Simulation summary

orthorhombic Mo2RhPt (Cmmm), +6.75% shear, axes [100] and [010] by LAK → calculated band gap 0.00 eV
orthorhombic AlBiS (Cmc2_1), biaxially strained by -3% in the (001) plane, cell otherwise fixed by SOGGA → density of states within about 0.2 eV of the Fermi level 0.125 states/eV per atom, mean in-plane stress, positive in tension -3.656 GPa
rhombohedral C4Cl3CoO4Ge (R3), at 1 GPa by r²SCAN+D3(BJ) → volume 17.6 Å³/atom
monoclinic RbAuTeSe2 (C2/c) by OFR2 → hole mass (harmonic mean over directions) 0.592 m_e
trigonal Co3PtNi2 (P3m1) by WC → density of states within about 0.2 eV of the Fermi level 1.069 states/eV per atom, spin polarisation near the Fermi level -69.57 %, largest spin moment on one atom 1.791 μB
Rh2Cu2Zn (R-3m) by PET-OMat-S (machine-learned potential) → bulk modulus 161 GPa
rhombohedral BaAgCu2 (R-3m) by LDA+SOC → density of states within about 0.2 eV of the Fermi level 0.460 states/eV per atom, mean Fermi velocity 4.974 10⁵ m/s
cubic RhCoZnAl (F-43m) by GGA-PBEsol (remark: without LO-TO splitting) → top optical phonon 322 cm-1
triclinic C7H5NS5 (P-1), -1% uniaxial deformation along [100] by r²SCAN+D3(BJ) → mean electron mass 1.67 m_e
orthorhombic SiSe2 (C222_1) by GGA-PBEsol → hole mass (harmonic mean over directions) 1.921 m_e
NbWIr6 (P-3m1) by r²SCAN → density of states within about 0.4 eV of the Fermi level 0.454 states/eV per atom
Ruddlesden-Popper Sr2TiO4, (001)-plane biaxial strain: +1.5% by GW (G0W0@PBE) → calculated band gap 3.71 eV; vs lab value: unstrained Sr2TiO4 (I4/mmm): band gap 3.5 eV (powder, UV-Vis against BaSO4)
Mn2Fe3Co2Pt (C2/m), +2.4% uniaxial strain along [001] by PET-OMat-S (machine-learned potential) → energy relative to the unstrained cell 2.293 meV/atom, uniaxial stress, positive in tension 2.412 GPa
orthorhombic Cr3Au5 (Cmmm) by HISS (remark: not the ground state) → density of states within about 0.2 eV of the Fermi level 0.248 states/eV per atom, spin polarisation near the Fermi level -3.37 %, largest spin moment on one atom 4.194 μB
monoclinic Sm2MnIr2 (C2/m) by PET-OMat-S (machine-learned potential) → bulk modulus 104 GPa
trigonal HfTi2S6 (P-31m) by MACE-MPA-0+D3(BJ) (machine-learned potential) → elastic constant C44 12.19 GPa, Poisson's ratio (Hill average) 0.237
trigonal HfNbCGe (P-3m1), with the lattice vectors of HfNbCSn by SOGGA → density of states within about 0.2 eV of the Fermi level 0.405 states/eV per atom
tetragonal Y2NBi (P4/nmm) by GGA-PBEsol → calculated band gap 0.00 eV
tetragonal MnCu4S5 (I-4), (001)-plane biaxial strain: -1% by HSE → net moment 0.10 μB/atom
tetragonal HfZrZn2Ga4 (I4/mmm), (110)-plane biaxial strain: +0.5% by rMS-RPBEl → density of states within about 0.2 eV of the Fermi level 0.265 states/eV per atom
trigonal GeTi4S7Se3 (P3m1) by rev-vdW-DF2 → density of states within about 0.4 eV of the Fermi level 0.282 states/eV per atom
hexagonal Ni3Fe (P6_3/mmc) by r²SCAN → net moment 1.31 μB/atom; vs lab value: Ni3Fe (Cu3Au type, Pm-3m): saturation moment per atom 1.2 μB (ordered, approximate)
tetragonal ZrFe2Pd9 (P4/mmm) by GGA-PBEsol → density 11.01 g/cm³, mean distance to the nearest neighbour 2.709 Å, lattice constant a 3.884 Å, lattice constant c 11.61 Å, mean distance from the Fe site to its 12 nearest neighbours 2.723 Å
rhombohedral Ge5STe4 (R-3m) by MACE-MPA-0 (machine-learned potential) → volume 25.6 Å³/atom